Simulation summary

With DFT (PBEsol), we obtain for Ba2ZrSnO6 (P4/mmm) (remark: doubtful) a hole effective mass m<sub>h</sub>* harmonically averaged over directions of 1.336 m0. Calculations on ordered NiGe<sub>0.25</sub>Si<sub>0.75</sub> (R3, rhombohedral) ((0001) in-plane biaxial strain of -3%) with DFT (PBEsol) yield a strain energy per atom of 18.39 meV atom⁻¹ and a mean in-plane stress (negative in compression) of -8.580 GPa. With r2SCAN meta-GGA, we obtain for a sheet of CuCl2 (-3% uniaxial strain in its plane, at right angles to a shortest lattice vector) (remark: doubtful) an ionization energy of 7.10 eV. With DFT (PBE), we obtain for Mg<sub>4</sub>VN<sub>4</sub> (P-43m, cubic) (ferromagnetic) a density of states within about 0.4 eV of the Fermi energy of 0.281 states/eV per atom, a spin polarization P close to the Fermi level of 96.39 % and a max. atomic spin moment m<sub>s</sub> of 0.940 Bohr magnetons. With DFT (PBE), we obtain for TiSi (Cmmm, orthorhombic) ((001) in-plane biaxial strain of +1%) a first-shell Ti bond distance (max.) of 2.836 Å and an out-of-plane strain ε<sub>⊥</sub> for the (001) orientation of -0.782 %. Calculations on B1 HfN ((001)-plane biaxial strain: -1.5%, cell clamped out of plane) with DFT (PBEsol) (remark: without LO-TO splitting) yield a highest Γ-point phonon frequency of 557 1/cm. With DFT (PBE), we obtain for LuZrPtAu<sub>3</sub> (Cm, monoclinic) (pressurized to 4 GPa) a DOS(E<sub>F</sub>) of 0.359 states/eV per atom. With DFT (PBE), we obtain for c-HfO<sub>2</sub> (pressurized to 8 GPa) an average volume per atom of 10.7 Å³/atom. As measured, HfO2 (Fm-3m) at ambient pressure has a volume of 11.15 Å³/atom (diffraction). Calculations on TiCr3O6 (R3) (+1% uniaxial strain along [1-100]) with DFT (PBEsol) yield an average volume per atom of 9.6 Å³/atom. Calculations on MoNiSi<sub>4</sub> (R-3m, rhombohedral) (pressurized to 2 GPa) with DFT (PBEsol) (remark: doubtful) yield a density of states within about 0.2 eV of the Fermi energy of 0.255 states/eV per atom. With DFT (PBE), we obtain for Ca2PbHfO6 (I4/m) (remark: doubtful) a hole effective mass m<sub>h</sub>* harmonically averaged over directions of 5.090 m0. Calculations on a sheet of HfTi2Se5Te (on the lattice of HfZr2Se5Te) with DFT (PBEsol) yield a work function φ of 5.22 eV. Calculations on TaSn<sub>4</sub>S<sub>10</sub> (P-3m1, trigonal) with rVV10 yield an a-axis lattice constant of 3.674 Å, a lattice parameter c of 29.34 Å, a density of 4.727 g/cc, a mean NN distance of 2.594 Å, a distance from sulfur to the closest atom in its first coordination shell of 2.552 Å and a first-shell S bond distance (max.) of 2.606 Å. Calculations on LaScBiAlO<sub>6</sub> (R3, rhombohedral) (under uniaxial strain of -1.2% in the [1-100] direction) with PET-OMAD-S (machine-learned potential) yield a strain energy per atom of 0.771 meV atom⁻¹ and a uniaxial tensile stress (negative in compression) of -1.400 GPa. Calculations on Ti3LaB (Pm-3m) (on the lattice of Sc3LaB) with DFT-LDA yield a density of states within about 0.2 eV of the Fermi energy of 2.165 states/eV per atom. Calculations on PbHfO3 (P4mm) with DFT (PBEsol) yield a relative energy E<sub>rel</sub> (reference: Pm-3m structure) of -23.76 meV atom⁻¹. Calculations on AlAs ((001)-plane biaxial strain: -3%, cell clamped out of plane) with DFT (PBE) (remark: without LO-TO splitting) yield a highest Γ-point phonon frequency of 374 1/cm. Measurements on unstrained AlAs (zinc blende, F-43m) find a highest zone-centre phonon of 363 cm⁻¹ (Raman). With DFT (PBEsol), we obtain for Ge<sub>3</sub>As<sub>5</sub> (R3m, rhombohedral) (pressurized to 1 GPa) an average volume per atom of 19.5 Å³/atom. Calculations on LiGaO<sub>2</sub> (P4/mmm, tetragonal) (uniaxial ε_[001] = +1.6%, ε<sub>⊥</sub> = 0) with GW (G0W0@PBEsol) yield a computed energy gap of 3.13 eV. When unstrained LiGaO2 (Pna21) is measured, the band gap is 5.6 eV (powder, optical band gap). Calculations on Ba<sub>2</sub>TiSnO<sub>6</sub> (P4/mmm, tetragonal) ((110) in-plane biaxial strain of -2%) with DFT-LDA yield an out-of-plane strain ε<sub>⊥</sub> for the (110) orientation of 1.304 %. Calculations on YNiO<sub>3</sub> (R-3c, rhombohedral) with MACE-MPA-0 (machine-learned potential) yield an average volume per atom of 11.0 Å³/atom. With DFT (PBEsol), we obtain for ordered LiIn<sub>0.5</sub>Al<sub>0.5</sub>Te<sub>2</sub> (I-4, tetragonal) a density of 4.465 g/cc, a mean NN distance of 2.673 Å, an a-axis lattice constant of 6.380 Å, a lattice parameter c of 12.17 Å and a mean Te-site bond distance (CN = 4) of 2.722 Å. Calculations on Sr<sub>2</sub>SbH (P4/mmm, tetragonal) with SevenNet-l3i5 (machine-learned potential) (remark: without LO-TO splitting) yield a highest Γ-point phonon frequency of 478 1/cm. With AM05, we obtain for ordered Ga<sub>0.5</sub>In<sub>0.5</sub>As<sub>0.5</sub>Sb<sub>0.5</sub> (R3m, rhombohedral) an average volume per atom of 28.5 Å³/atom. Calculations on ordered HfS<sub>0.5</sub>SeTe<sub>0.5</sub> (P3m1, trigonal) (P3m1 site ordering, fraction of unlike pairs = 40%) with DFT (PBE) yield a computed energy gap of 0.00 eV. Calculations on GaAlNSb (P3m1, trigonal) with LDA (VWN) yield a DOS(E<sub>F</sub>) of 0.371 states/eV per atom. With r2SCAN meta-GGA, we obtain for In<sub>2</sub>NAs (R3m, rhombohedral) ((0001) in-plane biaxial strain of -3%) an average volume per atom of 20.6 Å³/atom. With DFT (PBEsol), we obtain for Sn<sub>3</sub>In<sub>2</sub>O<sub>6</sub> (I4/mmm, tetragonal) (remark: without LO-TO splitting) a highest Γ-point phonon frequency of 582 1/cm. With GFN1-xTB (tight binding), we obtain for Sn3SiGe4 (Amm2) (+0.8% uniaxial strain along [001]) a strain energy per atom of 0.233 meV atom⁻¹ and a uniaxial tensile stress (negative in compression) of 0.333 GPa. With MS2, we obtain for ScAlP<sub>2</sub> (P3m1, trigonal) a computed direct band gap of 2.124 eV. With DFT (PBE), we obtain for Ge<sub>7</sub>C (P3m1, trigonal) ((0001) in-plane biaxial strain of +0.8%) (remark: doubtful: the k-mesh, or the interpolation on it, may be too coarse) a density of states within about 0.2 eV of the Fermi energy of 0.087 states/eV per atom. Calculations on ordered BiSbSe<sub>1.5</sub>Te<sub>1.5</sub> (Cm, monoclinic) (under uniaxial strain of -2% in the [010] direction) with HSE06@PBE yield a computed energy gap of 0.43 eV.